Experimentally, undoped ZnS (P63mc) has a band gap of 3.87 eV.
Q: What does HSE06 give for P substituting for S in wurtzite ZnS [P63mc] (1 in 18)?
A: The computed widest gap near the Fermi level is 2.587 eV, the computed gap between filled and empty levels is 0.349 eV, the net spin moment of the cell is 1 μB and the largest spin moment on one atom is 0.218 μB.

Measurements on Ga2AlN3 (alloy, P63mc) find a band gap of 4.09 eV (film, photoluminescence peak).
Task: estimate the PBEsol result for Ga2AlN3 [P63mc].
Answer: computed widest gap near the Fermi level 2.278 eV and computed gap between filled and empty levels 2.278 eV

Q: What does HSE06 give for ScYB2O6 [R-3]?
A: The computed widest gap near the Fermi level is 6.561 eV and the computed gap between filled and empty levels is 6.561 eV.

Task: estimate the TPSS result for HfTi3O8 [Cmmm].
Answer: computed widest gap near the Fermi level 2.075 eV and computed gap between filled and empty levels 2.075 eV

In experiments on undoped SnO (P4/nmm), the band gap is 0.7 eV (indirect, approximate).
Q: What does r²SCAN+D3(BJ) give for Cl substituting for O in SnO [Pmn21] (1 in 16)?
A: The computed widest gap near the Fermi level is 1.345 eV and the computed gap between filled and empty levels is 0.000 eV.

Q: What does HSE06 give for a neutral Al vacancy (site 2 of 3) in ScAl5N6 [R3] (24-atom cell)?
A: The computed widest gap near the Fermi level is 2.435 eV, the computed gap between filled and empty levels is 0.000 eV, the net spin moment of the cell is 3 μB and the largest spin moment on one atom is 0.556 μB.

Task: estimate the HSEsol result for YSc4N5 [C2/m].
Answer: computed widest gap near the Fermi level 0.884 eV and computed gap between filled and empty levels 0.884 eV

Task: estimate the r2SCAN result for GaIn2P2As [P3m1].
Answer: computed widest gap near the Fermi level 0.500 eV and computed gap between filled and empty levels 0.500 eV

Q: What does HSE06@PBE give for a neutral Ge vacancy (site 2 of 2) in HfZrGe2O8 [I-4] (24-atom cell)?
A: The computed widest gap near the Fermi level is 3.586 eV, the computed gap between filled and empty levels is 1.883 eV, the net spin moment of the cell is 4 μB and the largest spin moment on one atom is 0.424 μB.

Experiment gives LiTaO3 (R3c) a band gap of 4.7 eV.
Q: What does PBE give for LiNbO3-type lithium metatantalate?
A: The computed widest gap near the Fermi level is 3.819 eV and the computed gap between filled and empty levels is 3.819 eV.

Q: What does PBE0@PBE give for substitutional Hg on the Cd site (HgCd) in Zn2CdMgS4 [P3m1] (1/4 substitution)?
A: The computed widest gap near the Fermi level is 3.225 eV and the computed gap between filled and empty levels is 3.225 eV.

Q: What does r2SCAN give for a neutral Al-on-Y antisite (AlY) in yttrium monoaluminate (YAlO3) [Pnma] (simulation box of 40 atoms)?
A: The computed widest gap near the Fermi level is 5.843 eV and the computed gap between filled and empty levels is 5.843 eV.

Q: What does HSE06@PBE give for a neutral O vacancy (VO) (next to 4 Zn) in Zn2CdMgO4 [P3m1] (simulation box of 32 atoms)?
A: The computed widest gap near the Fermi level is 1.303 eV and the computed gap between filled and empty levels is 1.303 eV.

Task: estimate the revPBE result for Mg2TiGeO6 [R3].
Answer: computed widest gap near the Fermi level 3.419 eV and computed gap between filled and empty levels 3.419 eV

Q: What does HSE03 give for C substituting for N (site 2 of 4) in BaCa3Zn2N4 [Amm2] (1 in 12)?
A: The computed widest gap near the Fermi level is 0.643 eV, the computed gap between filled and empty levels is 0.000 eV, the net spin moment of the cell is 1 μB and the largest spin moment on one atom is 0.195 μB.

Measurements on undoped Cd3ZnO4 (alloy, Fm-3m) find an optical gap of 2.8 eV.
Task: estimate the HSE06+D3(BJ)-ATM result for a neutral Cd vacancy (VCd) in Cd3ZnO4 [P-43m] (simulation box of 32 atoms).
Answer: computed widest gap near the Fermi level 0.676 eV, computed gap between filled and empty levels 0.000 eV, net spin moment of the cell 2 μB and largest spin moment on one atom 0.387 μB